First-principles data

TiIr2Al (P4/mmm) / DFT (r2SCAN) / Debye temperature from elastic constants: 410.4 K
KLaNb2O6 (P4/mmm) / SevenNet-l3i5 (machine-learned potential) / mean atomic volume: 13.6 A^3/atom
wurtzite CdSe (P63mc) / PBE+D3(BJ) / theoretical smallest valence-to-conduction band gap at the same k-point: 0.601 eV [experiment: band gap 1.7 eV (bulk)]
27R-carborundum (R3m), +1% equibiaxial strain in (0001) / DFT (r2SCAN) / strain perpendicular to the (0001) plane: -0.168 %
InGa4As5 (Imm2), -1% equibiaxial strain in (001) / PET-OMat-S+D3(BJ) (machine-learned potential) / mean atomic volume: 23.8 A^3/atom
ScInN2 (Cmmm) / hybrid DFT (HSE06) / theoretical energy gap: 2.09 eV
V3GaO6 (R3) / MACE-MPA-0 (machine-learned potential) (remark: doubtful) / mean atomic volume: 23.3 A^3/atom
Si2CGe (P3m1) / GFN1-xTB (tight binding) / N(E) within ~0.4 eV of EF: 0.107 states/eV per atom
hexagonal trisodium antimonide, under 1.5 GPa pressure / DFT (r2SCAN) / mean atomic volume: 27.3 A^3/atom [experiment: Na3Sb (P63/mmc) at ambient pressure: volume 29.48 Å³/atom (diffraction)]
Zn2Mn2AsSb (P4mm) / PET-OMat-S (machine-learned potential) / formation energy per atom: 0.06 eV/atom
Ga2AlP2Sb (Imm2) / DFT (LDA) / mean atomic volume: 22.3 A^3/atom
PtSnS (P2_13), applied [110]–[001] shear of +1.12% / HSE06@PBE / theoretical energy gap: 1.08 eV
NaCl-type indium monophosphide / PET-OMat-S (machine-learned potential) / mean atomic volume: 21.2 A^3/atom [experiment: InP (F-43m): volume 25.41 Å³/atom (diffraction)]
PdTe2 (palladium ditelluride), two-dimensional crystal / DFT-PBEsol (remark: without LO-TO splitting) / top zone-centre optical mode: 226 cm-1
TaNb4C5 (P-6m2) / DFT-PBEsol / crystallographic density Dx: 8.971 g/cc / nearest-neighbor distance averaged over all atoms: 2.256 Å / a-axis lattice constant: 3.027 Å / c-axis length: 14.29 Å / ⟨d⟩ from the C site to its 6 NNs: 2.257 Å
BiAlS3 (R3c), under 1.5 GPa pressure / DFT-PBEsol / volumetric change: -2.284 %